Calculated properties

orthorhombic PdNiGe<sub>2</sub> (No. 31) by LDA (remark: doubtful: it includes the strain energy of another functional's geometry) → formation energy -0.40 eV per atom
CuSn4 (Ccce), (110) surface, 8.3 Å film by GGA-PBEsol → density of states within about 0.2 eV of the Fermi level 0.401 states/eV per atom
Ag2Cd (Immm), (010) surface, 8.3 Å film by vdW-DF-cx (remark: doubtful: it includes the strain energy of another functional's geometry) → surface energy 1.20 J/m²
monoclinic ordered Al<sub>0.5</sub>In<sub>0.5</sub>P<sub>0.5</sub>As<sub>0.5</sub> (No. 6) by GGA-PBE → mean distance from In to its 4 nearest neighbours 2.606 Å, mean distance from Al to its 4 nearest neighbours 2.453 Å
wurtzite ZnTe (No. 186) by GGA-PBEsol → computed band gap 1.27 eV; vs expt.: ZnTe (P63mc): band gap 2.3 eV (nanostructure, micro-photoluminescence of single nanowires at room temperature)
Mn3Fe4 (R-3m), (0001) surface, 5.6 Å film by GGA-PBEsol (remark: doubtful) → work function 4.05 eV
rhombohedral CdBe<sub>4</sub>S<sub>3</sub>Se<sub>2</sub> (No. 160) by r²SCAN → volume 17.6 Å³ per atom
LiNbO3-type MgTiO3 (R3c) by MACE-MPA-0 (machine-learned potential) → bulk modulus 155 GPa; vs expt.: MgTiO3 (R-3): bulk modulus 161 GPa (single crystal, high-pressure single-crystal X-ray diffraction)